Simulation summary

Compound; Symmetry; Theory; Volume [Å3/atom]; lab value
PbMgF6; R-3; SevenNet-0 (machine-learned potential); 15.5; volume 13.88 Å³/atom (diffraction)